## Ce3Au3Bi4 (I-43d, cubic)
r²SCAN+rVV10 shifted to the HSE06 gap results
long-wavelength limit of the optical refractive index n_∞: 5.05
electronic contribution to the dielectric constant: 25.5
real part of the complex refractive index at 589 nm: 4.57
direct absorption onset at α = 1 μm⁻¹: 0.92 eV
calculated energy difference ΔE (absorption onset minus band gap): 0.09 eV
direct absorption onset at α = 10 μm⁻¹: 1.14 eV

## C10H18N8NiO2 (P-1, triclinic)
r²SCAN+rVV10 shifted to the HSE06 gap results
long-wavelength limit of the optical refractive index n_∞: 1.81
electronic contribution to the dielectric constant: 3.28
real part of the complex refractive index at 589 nm: 1.88
long-wavelength refractive-index anisotropy: 0.428
birefringence at 589 nm: 0.529
Abbe value: 11

## C14H10CuN2O8 (P-1, triclinic)
r²SCAN+rVV10 shifted to the HSE06 gap results
long-wavelength limit of the optical refractive index n_∞: 1.80
electronic contribution to the dielectric constant: 3.23
real part of the complex refractive index at 589 nm: 1.84
long-wavelength refractive-index anisotropy: 0.506
birefringence at 589 nm: 0.558
Abbe value: 24

## LiCaGaN2 (P21/c, monoclinic)
r²SCAN shifted to the HSE06 gap results
long-wavelength limit of the optical refractive index n_∞: 2.25
electronic contribution to the dielectric constant: 5.08
real part of the complex refractive index at 589 nm: 2.34
long-wavelength refractive-index anisotropy: 0.054
birefringence at 589 nm: 0.064
Abbe value: 19

## LaMgAl11O19 (lanthanum magnesium hexaaluminate) (P63mc, hexagonal)
r²SCAN shifted to the HSE06 gap results
long-wavelength limit of the optical refractive index n_∞: 1.72
electronic contribution to the dielectric constant: 2.95
real part of the complex refractive index at 589 nm: 1.73
long-wavelength refractive-index anisotropy: 0.005
birefringence at 589 nm: 0.005
Abbe value: 80
experiment: LaMgAl11O19 (hexagonal, P63/mmc): refractive index = 1.764 (single crystal, along c)

## Zn2PdF6 (P-31m, trigonal)
r²SCAN shifted to the HSE06 gap results
long-wavelength limit of the optical refractive index n_∞: 1.62
electronic contribution to the dielectric constant: 2.61
real part of the complex refractive index at 589 nm: 1.64
long-wavelength refractive-index anisotropy: 0.011
birefringence at 589 nm: 0.009
Abbe value: 33

## K3Y3TcO8 (R-3m, rhombohedral)
r²SCAN shifted to the HSE06 gap results
long-wavelength limit of the optical refractive index n_∞: 1.83
electronic contribution to the dielectric constant: 3.37
real part of the complex refractive index at 589 nm: 1.87
long-wavelength refractive-index anisotropy: 0.119
birefringence at 589 nm: 0.133
Abbe value: 33

## GaHPo (Cm, monoclinic)
r²SCAN shifted to the HSE06 gap + SOC results
long-wavelength limit of the optical refractive index n_∞: 3.04
electronic contribution to the dielectric constant: 9.24
real part of the complex refractive index at 589 nm: 3.46
long-wavelength refractive-index anisotropy: 0.631
birefringence at 589 nm: 0.702
direct absorption onset at α = 1 μm⁻¹: 1.05 eV

## EuAt2 (P-3m1, trigonal)
r²SCAN+rVV10 shifted to the HSE06 gap results
long-wavelength limit of the optical refractive index n_∞: 2.01
electronic contribution to the dielectric constant: 4.05
real part of the complex refractive index at 589 nm: 2.10
long-wavelength refractive-index anisotropy: 0.054
birefringence at 589 nm: 0.089
Abbe value: 13

## ordered Rb0.5K0.5I (R-3m, rhombohedral)
r²SCAN+rVV10 shifted to the HSE06 gap results
long-wavelength limit of the optical refractive index n_∞: 1.71
electronic contribution to the dielectric constant: 2.93
real part of the complex refractive index at 589 nm: 1.75
long-wavelength refractive-index anisotropy: 0.001
birefringence at 589 nm: 0.001
Abbe value: 27

## Ca2InGaO5 (Cmc21, orthorhombic)
r²SCAN shifted to the HSE06 gap results
long-wavelength limit of the optical refractive index n_∞: 1.88
electronic contribution to the dielectric constant: 3.52
real part of the complex refractive index at 589 nm: 1.91
long-wavelength refractive-index anisotropy: 0.025
birefringence at 589 nm: 0.027
Abbe value: 35

## PbLa2Br2 (P-3m1, trigonal)
r²SCAN shifted to the HSE06 gap + SOC results
long-wavelength limit of the optical refractive index n_∞: 3.52
electronic contribution to the dielectric constant: 12.4
real part of the complex refractive index at 589 nm: 2.58
long-wavelength refractive-index anisotropy: 0.751
birefringence at 589 nm: 0.942
direct absorption onset at α = 1 μm⁻¹: 0.69 eV

## NbSeCl (R3m)
r²SCAN+rVV10 shifted to the HSE06 gap results
long-wavelength limit of the optical refractive index n_∞: 3.18
electronic contribution to the dielectric constant: 10.1
real part of the complex refractive index at 589 nm: 4.07
long-wavelength refractive-index anisotropy: 0.799
birefringence at 589 nm: 1.556
direct absorption onset at α = 1 μm⁻¹: 1.96 eV

## Ca3UO6 (tricalcium uranate) (P21/c, monoclinic)
r²SCAN shifted to the HSE06 gap results
long-wavelength limit of the optical refractive index n_∞: 1.93
electronic contribution to the dielectric constant: 3.72
real part of the complex refractive index at 589 nm: 1.97
long-wavelength refractive-index anisotropy: 0.029
birefringence at 589 nm: 0.029
Abbe value: 34

## CaBi2NiO6 (P21/c, monoclinic)
r²SCAN+U shifted to the HSE06 gap results
long-wavelength limit of the optical refractive index n_∞: 2.64
electronic contribution to the dielectric constant: 6.95
real part of the complex refractive index at 589 nm: 3.09
long-wavelength refractive-index anisotropy: 0.173
birefringence at 589 nm: 0.360
direct absorption onset at α = 1 μm⁻¹: 2.19 eV

## C18H48Ge5 (R3, rhombohedral)
r²SCAN+rVV10 shifted to the HSE06 gap results
long-wavelength limit of the optical refractive index n_∞: 1.70
electronic contribution to the dielectric constant: 2.88
real part of the complex refractive index at 589 nm: 1.73
long-wavelength refractive-index anisotropy: 0.001
birefringence at 589 nm: 0.000
Abbe value: 34

## Rb2AgSrCl5 (Cmc21)
r²SCAN+rVV10 shifted to the HSE06 gap results
long-wavelength limit of the optical refractive index n_∞: 1.67
electronic contribution to the dielectric constant: 2.80
real part of the complex refractive index at 589 nm: 1.70
long-wavelength refractive-index anisotropy: 0.014
birefringence at 589 nm: 0.016
Abbe value: 43

## TmI3 (thulium(III) iodide) (C2/m, monoclinic)
r²SCAN+rVV10 shifted to the HSE06 gap results
long-wavelength limit of the optical refractive index n_∞: 2.09
electronic contribution to the dielectric constant: 4.36
real part of the complex refractive index at 589 nm: 2.18
long-wavelength refractive-index anisotropy: 0.036
birefringence at 589 nm: 0.048
Abbe value: 17

## KYP4O12 (potassium yttrium polyphosphate) (P21, monoclinic)
r²SCAN shifted to the HSE06 gap results
long-wavelength limit of the optical refractive index n_∞: 1.60
electronic contribution to the dielectric constant: 2.56
real part of the complex refractive index at 589 nm: 1.61
long-wavelength refractive-index anisotropy: 0.007
birefringence at 589 nm: 0.008
Abbe value: 80

## YBiTeO6 (P-31c)
r²SCAN shifted to the HSE06 gap + SOC results
long-wavelength limit of the optical refractive index n_∞: 2.13
electronic contribution to the dielectric constant: 4.56
real part of the complex refractive index at 589 nm: 2.22
long-wavelength refractive-index anisotropy: 0.069
birefringence at 589 nm: 0.066
Abbe value: 16

## Sn(BF4)I (C2/m, monoclinic)
r²SCAN+rVV10 shifted to the HSE06 gap results
long-wavelength limit of the optical refractive index n_∞: 1.85
electronic contribution to the dielectric constant: 3.44
real part of the complex refractive index at 589 nm: 1.92
long-wavelength refractive-index anisotropy: 0.299
birefringence at 589 nm: 0.357
Abbe value: 18

## Rb4CdF6 (R-3c, rhombohedral)
r²SCAN shifted to the HSE06 gap results
long-wavelength limit of the optical refractive index n_∞: 1.46
electronic contribution to the dielectric constant: 2.13
real part of the complex refractive index at 589 nm: 1.47
long-wavelength refractive-index anisotropy: 0.004
birefringence at 589 nm: 0.005
Abbe value: 86

## RbGdW2O8 (C2/c, monoclinic)
r²SCAN shifted to the HSE06 gap results
long-wavelength limit of the optical refractive index n_∞: 2.07
electronic contribution to the dielectric constant: 4.28
real part of the complex refractive index at 589 nm: 2.12
long-wavelength refractive-index anisotropy: 0.049
birefringence at 589 nm: 0.053
Abbe value: 31

## SrIn2Si2O8 (P21/c, monoclinic)
r²SCAN shifted to the HSE06 gap results
long-wavelength limit of the optical refractive index n_∞: 1.66
electronic contribution to the dielectric constant: 2.75
real part of the complex refractive index at 589 nm: 1.68
long-wavelength refractive-index anisotropy: 0.022
birefringence at 589 nm: 0.023
Abbe value: 48

## Cs4PoO4 (P-1, triclinic)
r²SCAN+rVV10 shifted to the HSE06 gap results
long-wavelength limit of the optical refractive index n_∞: 1.93
electronic contribution to the dielectric constant: 3.71
real part of the complex refractive index at 589 nm: 2.00
long-wavelength refractive-index anisotropy: 0.084
birefringence at 589 nm: 0.100
Abbe value: 17

## Ba2(NO3)(OH)3 (P-62m, hexagonal)
r²SCAN shifted to the HSE06 gap results
long-wavelength limit of the optical refractive index n_∞: 1.66
electronic contribution to the dielectric constant: 2.76
real part of the complex refractive index at 589 nm: 1.68
long-wavelength refractive-index anisotropy: 0.096
birefringence at 589 nm: 0.103
Abbe value: 50
experiment: size of the birefringence = 0.08 (at 589.6 nm, retardation in a polarizing microscope)

## C20H16F8I4O4 (P-1, triclinic)
r²SCAN+rVV10 shifted to the HSE06 gap results
long-wavelength limit of the optical refractive index n_∞: 1.73
electronic contribution to the dielectric constant: 2.99
real part of the complex refractive index at 589 nm: 1.77
long-wavelength refractive-index anisotropy: 0.301
birefringence at 589 nm: 0.338
Abbe value: 27

## K4Tc2OCl10 (I4/mmm)
r²SCAN+rVV10 shifted to the HSE06 gap results
long-wavelength limit of the optical refractive index n_∞: 1.91
electronic contribution to the dielectric constant: 3.63
real part of the complex refractive index at 589 nm: 1.99
long-wavelength refractive-index anisotropy: 0.159
birefringence at 589 nm: 0.242
Abbe value: 12

## Cs2AgYI6 (Fm-3m, cubic)
r²SCAN+rVV10 shifted to the HSE06 gap results
long-wavelength limit of the optical refractive index n_∞: 2.02
electronic contribution to the dielectric constant: 4.09
real part of the complex refractive index at 589 nm: 2.11
Abbe value: 15
direct absorption onset at α = 1 μm⁻¹: 3.91 eV
calculated energy difference ΔE (absorption onset minus band gap): 0.23 eV

## K3La2InS6 (C2/m, monoclinic)
r²SCAN+rVV10 shifted to the HSE06 gap results
long-wavelength limit of the optical refractive index n_∞: 2.21
electronic contribution to the dielectric constant: 4.86
real part of the complex refractive index at 589 nm: 2.33
long-wavelength refractive-index anisotropy: 0.129
birefringence at 589 nm: 0.182
Abbe value: 11

## K4HI2Cl (P2/m, monoclinic)
r²SCAN+rVV10 shifted to the HSE06 gap results
long-wavelength limit of the optical refractive index n_∞: 1.67
electronic contribution to the dielectric constant: 2.77
real part of the complex refractive index at 589 nm: 1.70
long-wavelength refractive-index anisotropy: 0.013
birefringence at 589 nm: 0.015
Abbe value: 27

## Ag2Cr3NbS8 (P2/m)
r²SCAN shifted to the HSE06 gap results
long-wavelength limit of the optical refractive index n_∞: 3.44
electronic contribution to the dielectric constant: 11.9
real part of the complex refractive index at 589 nm: 3.34
long-wavelength refractive-index anisotropy: 0.479
birefringence at 589 nm: 0.213
direct absorption onset at α = 1 μm⁻¹: 1.07 eV